Computed values

Al1 B6 Hf2 in P6/mmm / r2SCAN meta-GGA / magnetic moment 0.00 μ_B/atom
Heusler Co₂VGa / r2SCAN meta-GGA / magnetic moment 0.50 μ_B/atom [experimental value: saturation moment per atom = 0.48 μB]
C2 Ge2 Ti1 Zr2 in P3̄m1 / DFT (PBEsol) / magnetic moment 0.00 μ_B/atom
Fe9 Nb2 Ni3 P7 in P6̄ / r2SCAN meta-GGA (remark: the magnetic order is undecided) / magnetic moment 0.34 μ_B/atom